With r2SCAN meta-GGA, we obtain for Al3BInSb5 (Imm2) an average volume per atom of 28.1 Å^3/atom.
With rVV10, we obtain for BrClLuScTe2 (Pmm2) (biaxially strained by -3% in the (001) plane) an average volume per atom of 30.1 Å^3/atom.
Calculations on CaCuO2 (P4/mmm) (+1.6% biaxial strain in the (110) plane) with WC yield an average volume per atom of 11.9 Å^3/atom.
Calculations on FeCo2Al4 (I4/mmm) with r2SCAN meta-GGA (remark: doubtful) yield an average volume per atom of 13.1 Å^3/atom.
In the lab, Sr3BPO3 (P63/mmc) shows a volume of 19.02 Å³/atom (diffraction). Calculations on Sr3BPO3 (P63/mmc) with MS-PBEl yield an average volume per atom of 19.7 Å^3/atom.
With SCAN+rVV10, we obtain for Pd3Au (I4/mmm) an average volume per atom of 15.2 Å^3/atom.
Calculations on RhY3Zn2 (P4/mmm) with GGA-PBEsol yield an average volume per atom of 21.0 Å^3/atom.
Calculations on PtN2 (Pa-3) with optB86b-vdW yield an average volume per atom of 9.4 Å^3/atom.
Calculations on Ba3O7Sn2 (Cmmm) with GGA-PBEsol yield an average volume per atom of 15.6 Å^3/atom.
Calculations on In2SbAs (P4/mmm) with GGA-PBEsol yield an average volume per atom of 25.1 Å^3/atom.
Calculations on AuZnZr2 (Pmm2) with r2SCAN meta-GGA yield an average volume per atom of 19.0 Å^3/atom.
Calculations on Al2CuNiPt2Ti2 (P-4m2) (at p = 5 GPa) with r2SCAN meta-GGA yield an average volume per atom of 13.7 Å^3/atom.
With MACE-MPA-0 (machine-learned potential), we obtain for W4Nb3 (R3m) an average volume per atom of 16.9 Å^3/atom.
With PBEsol+SOC, we obtain for CaCd5 (P6/mmm) an average volume per atom of 23.3 Å^3/atom.
With rMS-RPBEl, we obtain for SrYZn2 (Fm-3m) an average volume per atom of 26.2 Å^3/atom.
With HSE06 hybrid DFT, we obtain for AlBiS2 (C2/c) an average volume per atom of 21.9 Å^3/atom.
With BLYP+D3, we obtain for Sr2LuBiO6 (Fm-3m) an average volume per atom of 15.9 Å^3/atom.
With r2SCAN+SOC, we obtain for PtAu (P-3m1) an average volume per atom of 16.3 Å^3/atom.
With GGA-PBEsol, we obtain for ordered MgAg2SiSe0.5S3.5 (Pm) an average volume per atom of 21.4 Å^3/atom.
With r2SCAN meta-GGA, we obtain for AlCuPtTi (F-43m) an average volume per atom of 14.3 Å^3/atom.
Calculations on SeV2 (P4/nmm) with HSE06+D3(BJ) yield an average volume per atom of 14.2 Å^3/atom.
Calculations on ordered Hg0.8Mg0.2S (R3m) with r2SCAN meta-GGA yield an average volume per atom of 25.3 Å^3/atom.
Calculations on ordered W0.75Mo0.25Se0.5Te1.5 (P3m1) with r2SCAN+rVV10 yield an average volume per atom of 24.3 Å^3/atom.
Calculations on Li3RhO4 (Cmmm) (-1% biaxial strain in the (010) plane) with revPBE0 yield an average volume per atom of 8.9 Å^3/atom.
Calculations on ordered In0.25Ga0.25Al0.5N (C2/m) (at p = 4 GPa) with HSE06 hybrid DFT yield an average volume per atom of 9.4 Å^3/atom.
Calculations on CrRbS2 (R3m) (biaxially strained by -2% in the (10-10) plane) with GGA-PBEsol yield an average volume per atom of 20.2 Å^3/atom.
Measurements on C2La (I4/mmm) find a volume of 16.95 Å³/atom (diffraction). With GGA-PBEsol, we obtain for CaC2-type C2La an average volume per atom of 16.5 Å^3/atom.
With SG4, we obtain for ZnZr3 (P63/mmc) an average volume per atom of 20.0 Å^3/atom.
With BLYP, we obtain for Ni2AuSn2 (P3m1) (at 12 GPa) an average volume per atom of 17.1 Å^3/atom.
With optB88-vdW, we obtain for La3RuSb (Pm-3m) an average volume per atom of 32.1 Å^3/atom.
With r2SCAN meta-GGA, we obtain for CdBe3SeTe3 (R3m) (at 2 GPa) an average volume per atom of 23.3 Å^3/atom.
Measurements on PdSn (Pnma) find a volume of 18.74 Å³/atom (diffraction). Calculations on PdSn (P63/mmc) with PET-OMat-S (machine-learned potential) yield an average volume per atom of 20.7 Å^3/atom.